Computed values

C4H7BrINS2 (No. 9), pressure: 3 GPa | r²SCAN+D3(BJ) | calculated band gap 2.63 eV
Ag2GaInO4 (No. 164) | HSE06 | median energy of the optical transitions 6.757 eV
AgGa (No. 221) | PBEsol | volume 16.8 Å³/atom; vs measured: volume 15.94 Å³/atom (diffraction)
AlCu4Ga3O8 (No. 1) | HSE12 | calculated smallest direct gap 1.964 eV
Au2CoGeS4 (No. 31), magnetic moments reversed on every other (001) plane | HSE06 | calculated band gap 1.71 eV
Ga2AlPS3 (Cm) | PBEsol (remark: doubtful) | hole mass (harmonic mean over directions) 0.792 m_e
LiRuC2O6 (R-3) | rMS-RPBEl | largest spin moment on one atom 0.843 μB
GeMn (No. 198), +2% equibiaxial strain in (111), other strain components zero | PBEsol | calculated band gap 0.00 eV; vs measured: unstrained GeMn (P213): band gap 0 eV (a metal, no gap)
Cd3MgS6Zn2 (No. 156), ε_biax = -2% in the (11-20) plane | PBEsol | mean electron mass 0.17 m_e
Te5V (No. 63) | HSE06 | density of states within about 0.4 eV of the Fermi level 0.194 states/eV per atom | spin polarisation near the Fermi level 54.92 % | largest spin moment on one atom 1.835 μB
Fe2Ga5Sr (No. 71) | HSE12s | net moment 0.72 μB/atom
CNb (No. 71), using the NbB cell parameters | rev-vdW-DF2 | density of states within about 0.4 eV of the Fermi level 0.402 states/eV per atom